Sr2TiRuO6 (P4/mmm) (at 10 GPa) was studied in r2SCAN, where its maximum local spin moment equals 1.414 Bohr magnetons.

Within LDA+U, hexagonal BaSrMn2O6 (P-6m2) (+2.4% strain along [1-100], no Poisson relaxation) (remark: not the ground state) is found to have a maximum local spin moment of 3.007 Bohr magnetons.

triclinic Ag3MnI6O18 (P-1) was studied in r2SCAN, where its maximum local spin moment equals 3.790 Bohr magnetons.

Li2Ti7Cr2O19 (C2/m) was studied in r2SCAN, where its maximum local spin moment equals 2.130 Bohr magnetons.

cubic LaCrO3 was studied in LDA (remark: not the ground state), where its maximum local spin moment equals 2.808 Bohr magnetons. As measured, LaCrO3 (Pnma) has an ordered moment of 2.49 μB (powder, for Cr, neutron diffraction).

orthorhombic CuFePO4 (Pnma) was studied in PBE+U, where its maximum local spin moment equals 3.750 Bohr magnetons.

Na6MnCl8 (Fm-3m) was studied in r²SCAN+rVV10, where its maximum local spin moment equals 4.441 Bohr magnetons.

Within LDA, rhombohedral BaCo2AsPO8 (R3) (biaxial ε_∥ = -1%, (0001) plane) is found to have a maximum local spin moment of 2.550 Bohr magnetons.

orthorhombic PVO4 (Cmcm) was studied in r2SCAN (remark: not the ground state), where its maximum local spin moment equals 1.892 Bohr magnetons. When it is measured, the ordered moment is 0.8 μB (for V, at 2 K, by neutron diffraction, on a powder).

tetragonal YNi4Zn4Al4 (I4/mmm) was studied in PBE, where its maximum local spin moment equals 0.000 Bohr magnetons.

Within r2SCAN, tetragonal HfZrCrN3 (I4mm) (remark: doubtful: differences from other cells or methods may come from unequal k-meshes, smearings or other settings) is found to have a maximum local spin moment of 2.740 Bohr magnetons.

Within r²SCAN+rVV10, rutile-type FeF2 (lattice fixed to that of MnF2) is found to have a maximum local spin moment of 3.439 Bohr magnetons. Experimentally, unstrained FeF2 (rutile, P42/mnm) has an ordered moment of 3.93 μB (single crystal, for Fe, high-energy nonresonant magnetic x-ray diffraction).

triclinic Gd4GeSb7 (P1) was studied in PBE+U, where its maximum local spin moment equals 6.930 Bohr magnetons.

cubic CdCoCr4O8 (F-43m) was studied in r2SCAN, where its maximum local spin moment equals 2.910 Bohr magnetons.

Within PBE+U, monoclinic Ca4Mn9O17 (C2) is found to have a maximum local spin moment of 4.460 Bohr magnetons.

A sheet of VCrCl6 was studied in r2SCAN, where its maximum local spin moment equals 2.954 Bohr magnetons.